Calculated properties

When orthorhombic AlGa2PAs2 in Imm2 (under biaxial strain of -1% in the (001) plane) is calculated with DFT (PBE) (remark: without LO-TO splitting), the highest Γ-point phonon frequency is 409 cm⁻¹.
Experimentally, LuH2 (Fm-3m) has a highest zone-centre phonon of 1200 cm⁻¹ (powder, Raman spectroscopy). When cubic LuH2 is calculated with PET-OMat-S (machine-learned potential) (remark: without LO-TO splitting), the highest Γ-point phonon frequency is 1185 cm⁻¹.